First-principles data

crystal & space group & case & experiment & method & theoretical band gap [eV] \\
\hline
(100) MgGa$_{2}$Al$_{2}$ surface & I4/mmm, #139 & 10.3 Å thick & - & DFT-PBEsol & 0.00 \\
(11$\bar{2}$0) U$_{2}$AsN$_{2}$ surface & P$\bar{3}$m1, #164 & 5.7 Å thick & - & optB86b-vdW+SOC & 0.00 \\
EuFe2P2 & I4/mmm & (101) surface, 3.5 Å film & bulk EuFe2P2 (I4/mmm): band gap 0 eV (metallic, no gap) & DFT-HSE06 & 0.00 \\
MgTe & Pmmn & (010) surface, 21.0 Å film & bulk MgTe (phase not stated): band gap 3.5 eV (approximate value) & DFT-HSE06 & 3.21 \\
(100) Cd$_{3}$Se$_{2}$Te surface & Imm2, #44 & 13.2 Å thick & - & HLE17 & 1.87 \\
La$_{3}$CoAl$_{3}$Sn$_{2}$ & P$\bar{6}$2m, #189 & - & - & vdW-DF-C09 & 0.00 \\
(100) BaCuBiAs surface & P4/nmm, #129 & 10.9 Å thick & - & DFT-r2SCAN & 0.00 \\
Pt$_{4}$Mg$_{5}$Ga & C2/m, #12 & - & - & DFT-HSE06 & 0.00 \\
SnGe$_{3}$S$_{2}$Te$_{2}$ & Cm, #8 & - & - & DFT-HSE06 & 0.55 \\
CdCN2 & R-3m & (10-10) surface, 6.1 Å film & - & DFT-HSE06 & 1.61 \\
HfTi$_{2}$Se$_{6}$ & P$\bar{3}$1m, #162 & 2D sheet, 1-layer & - & HSE06+D3(BJ) & 0.50 \\
MnSbTe & P3m1 & sheet, 3 layers & - & DFT-HSE06 & 0.00 \\